Task: estimate the r2SCAN result for silicon carbide (space group P3m1).
Answer: density 3.129 g/cm³, mean distance to the nearest neighbour 1.826 Å, lattice constant a 3.073 Å, lattice constant c 10.41 Å and mean distance from the C site to its 4 nearest neighbours 1.859 Å
In the lab, SiC (phase not stated) shows a density of 3.17 g/cm³ (298 K, synthetic).

Task: estimate the PBE result for the Mg-Al-Bi compound Mg10AlBi (space group C2).
Answer: density 2.890 g/cm³, mean distance to the nearest neighbour 3.109 Å, lattice constant b 5.479 Å and mean distance from the Al site to its 12 nearest neighbours 3.140 Å

Q: What does PBEsol give for gallium aluminum arsenide (Ga2AlAs3) (space group Imm2) (remark: doubtful)?
A: The density is 4.754 g/cm³.

Q: What does LDA give for magnesium bismuth hafnium oxide (MgBi2HfO6) (space group R3)?
A: The density is 9.242 g/cm³, the mean distance to the nearest neighbour is 2.085 Å, the lattice constant a is 5.640 Å, the lattice constant c is 14.03 Å and the mean distance from the Hf site to its 6 nearest neighbours is 2.069 Å.

Task: estimate the PBE result for WAs2 (space group P63/mmc).
Answer: density 9.396 g/cm³, mean distance to the nearest neighbour 2.491 Å, lattice constant a 3.511 Å, lattice constant c 11.05 Å and mean distance from the As site to its first shell of neighbours 2.468 Å

Task: estimate the rev-vdW-DF2 result for B2 N1 Sb1 (space group P-6m2).
Answer: density 4.243 g/cm³, mean distance to the nearest neighbour 1.941 Å, lattice constant a 3.362 Å and mean distance from the Sb site to its 3 nearest neighbours 1.941 Å

Q: What does LDA give for IrAgO3 (space group Fd-3m)?
A: The density is 9.446 g/cm³, the mean distance to the nearest neighbour is 2.028 Å, the lattice constant a is 9.930 Å and the mean distance from the Ir site to its 6 nearest neighbours is 1.925 Å.

Task: estimate the PBE result for cubic cadmium sulphide (space group F-43m) (at 3 GPa).
Answer: density 4.830 g/cm³, mean distance to the nearest neighbour 2.527 Å and shortest distance from Cd to another atom 2.527 Å
In experiments on CdS (cubic, F-43m) at ambient pressure, the density is 4.82 g/cm³.

Q: What does r2SCAN give for indium gallium aluminum phosphide (In2Ga2AlP5) (space group F222)?
A: The density is 4.094 g/cm³ and the mean distance to the nearest neighbour is 2.411 Å.

Q: What does r2SCAN give for Nb3C2 (space group P63/mmc)?
A: The density is 7.488 g/cm³, the mean distance to the nearest neighbour is 2.175 Å, the lattice constant a is 3.174 Å, the lattice constant c is 15.39 Å and the mean distance from the Nb site to its first shell of neighbours is 2.211 Å.

Task: estimate the PBEsol result for As1 In2 Sb1 (space group R3m).
Answer: density 5.635 g/cm³, mean distance to the nearest neighbour 2.699 Å, lattice constant a 4.461 Å, lattice constant c 43.73 Å and mean distance from the In site to its 4 nearest neighbours 2.734 Å

Task: estimate the PBE result for MnP-type iridium monosilicide (space group Pnma).
Answer: density 12.69 g/cm³, mean distance to the nearest neighbour 2.425 Å, lattice constant a 5.577 Å, lattice constant b 3.274 Å, lattice constant c 6.314 Å and mean distance from the Ir site to its 10 nearest neighbours 2.674 Å
Measurements on it find a density of 13.065 g/cm³ (X-ray) and a = 5.546 Å (powder, on the paper's own axes).

Task: estimate the PBEsol result for β-brass (CuZn).
Answer: density 8.755 g/cm³, mean distance to the nearest neighbour 2.514 Å, lattice constant a 2.902 Å and mean distance from the Cu site to its 8 nearest neighbours 2.514 Å
As measured, it has a density of 8.32 g/cm³ (zhanghengite, calculated from X-ray cell) and a = 2.96 Å (β', cP2).

Q: What does PBEsol give for niobium molybdenum nitride (NbMoN2) (space group P-3m1)?
A: The density is 8.844 g/cm³, the mean distance to the nearest neighbour is 2.177 Å, the lattice constant a is 2.868 Å, the lattice constant c is 5.716 Å and the mean distance from the Nb site to its 6 nearest neighbours is 2.207 Å.

Q: What does PBE give for niobium tantalum carbide (NbTaC2) (space group P4/mmm)?
A: The density is 11.00 g/cm³, the mean distance to the nearest neighbour is 2.238 Å, the lattice constant a is 3.170 Å, the lattice constant c is 4.476 Å and the mean distance from the Nb site to its 6 nearest neighbours is 2.240 Å.

Q: What does PBEsol give for calcium telluride (CaTe3) (space group P4/mmm)?
A: The density is 5.539 g/cm³, the mean distance to the nearest neighbour is 3.137 Å, the lattice constant a is 4.437 Å, the lattice constant c is 6.441 Å and the mean distance from the Te site to its first shell of neighbours is 3.154 Å.